{"compound": "LiLaO2", "space_group": "R-3m, No. 166", "method": "WC", "average volume per atom [Å³/atom]": 14}
{"compound": "Ti4N3", "space_group": "I4/mmm, No. 139", "method": "PBEsol", "average volume per atom [Å³/atom]": 11}
{"compound": "TlSe-type TlS", "method": "PBEsol", "average volume per atom [Å³/atom]": 25, "measured": "volume = 25.76 Å³/atom (diffraction)"}
{"compound": "In3AlB8", "space_group": "P6/mmm", "method": "PET-MAD-S 1.6 (machine-learned potential)", "average volume per atom [Å³/atom]": 11}
{"compound": "Pt7Ni4", "space_group": "P-1, No. 2", "method": "PET-OMat-S (machine-learned potential)", "average volume per atom [Å³/atom]": 14}
{"compound": "Sr2NiF6", "space_group": "P-3m1, No. 164", "method": "r²SCAN", "average volume per atom [Å³/atom]": 13}
{"compound": "Nb3WPt4Si4", "space_group": "Pm, No. 6", "method": "PBEsol", "average volume per atom [Å³/atom]": 15}
{"compound": "CH3Br", "space_group": "Cmc2_1, No. 36", "method": "r2SCAN+D3(BJ)", "average volume per atom [Å³/atom]": 13}
{"compound": "Cd3PbSe4", "space_group": "Pm-3m, No. 221", "method": "MS1", "average volume per atom [Å³/atom]": 25}
{"compound": "KNa4Br5", "space_group": "Immm, No. 71", "method": "AM05", "average volume per atom [Å³/atom]": 29}
{"compound": "Sb7AlN4P4", "space_group": "P3m1, No. 156", "method": "PBEsol", "average volume per atom [Å³/atom]": 23}
{"compound": "LiHf2Cl6", "space_group": "P-31m, No. 162", "system": "P = 1.5 GPa", "method": "PBEsol", "average volume per atom [Å³/atom]": 20}